Computed values

Compound	Symmetry	System	Theory	Remark	Result	experiment
tetragonal Zn<sub>2</sub>Pd<sub>3</sub>Ti	P4/mmm, No. 123	-	GGA-PBEsol	-	total magnetic moment per atom 0.04 μB per atom	-
In2Al5As6Sb	R3m	-1.5% biaxial strain in the (0001) plane	r²SCAN	-	a 4.076 Å; lattice parameter c 72.00 Å; crystal density 4.500 g/cm3; mean distance to the closest neighbouring atom 2.495 Å; shortest Sb–neighbor distance in the first coordination shell 2.637 Å; longest center-to-vertex distance in the Sb coordination polyhedron 2.693 Å	-
monoclinic Al<sub>2</sub>Cu<sub>2</sub>Se<sub>3</sub>Te	C2, No. 5	-	OFR2	-	E<sub>form</sub> -0.58 eV atom⁻¹	-
monoclinic barium dicarbide	C2/c, No. 15	-	r²SCAN	-	atomic volume 23.4 Å^3/atom	-
orthorhombic Zn<sub>2</sub>InBaGe	Imm2, No. 44	-	HSE	-	computed band gap 0.00 eV	-
PtGe2	Pnnm	-	HSE	-	atomic volume 17.5 Å^3/atom	volume 17.39 Å³/atom (diffraction)
tetragonal NiAuMn	I4mm, No. 107	-	r²SCAN	not the ground state	density of states within about 0.2 eV of the Fermi energy 0.487 states/eV per atom; average electron speed at the Fermi level 4.891 10⁵ m/s; spin polarization near E<sub>F</sub> -35.62 %; highest spin moment of any atom 3.902 μB	-
orthorhombic RhIrLa	Imma, No. 74	-	HSEsol	-	computed band gap 0.00 eV	-
rock-salt burnt lime	Fm-3m, No. 225	-1% (110) biaxial strain	PET-OMat-S+D3(BJ) (machine-learned potential)	-	atomic volume 13.6 Å^3/atom	unstrained CaO (Fm-3m): volume 13.95 Å³/atom (298 K, diffraction)
tetragonal AlAgSiS<sub>4</sub>	I-4, No. 82	-	HSE	-	computed lowest direct bandgap 4.174 eV	-
tetragonal InBSb<sub>2</sub>	P-4m2, No. 115	uniaxially strained by +0.8% along [001]	GGA-PBEsol	doubtful	phonon-limited in-plane resistivity ρ<sub>ab</sub> at 300 K 79.55 uOhm cm; c-axis electron-phonon resistivity at 300 K 86.24 uOhm cm; total EPC strength λ 0.179; electron mean free path at 300 K 11.67 nm	-
orthorhombic AlIn<sub>4</sub>N<sub>5</sub>	Imm2, No. 44	uniaxially strained by +2.4% along [010]	r²SCAN	-	lowest ω<sub>opt</sub>(Γ) (< 0 if imaginary) 84.71 cm^-1	-
monoclinic Al<sub>3</sub>GaP<sub>3</sub>Sb	Cm, No. 8	uniaxially strained by -2% along [010]	HISS	-	computed band gap 1.24 eV	-
orthorhombic BSeF	Amm2, No. 38	keeping the BSF lattice	rVV10	without LO-TO splitting	highest optical phonon frequency at Γ 1290 cm^-1	-
rhombohedral Al<sub>3</sub>Ga<sub>2</sub>P<sub>2</sub>As<sub>3</sub>	R3m, No. 160	-	PET-MAD-S 1.6 (machine-learned potential)	-	lowest ω<sub>opt</sub>(Γ) (< 0 if imaginary) 52.72 cm^-1; average lattice thermal conductivity at 300 K 35.68 W/m-K; κ<sub>lat</sub> ⊥ c at 300 K 42.13 W/m-K; average lattice thermal conductivity of the isotopically pure crystal at 300 K 36.21 W/m-K	-
tetragonal AuK<sub>5</sub>O<sub>2</sub>S	P4/mmm, No. 123	-	r²SCAN	-	effective mass of electrons 0.92 m_0	-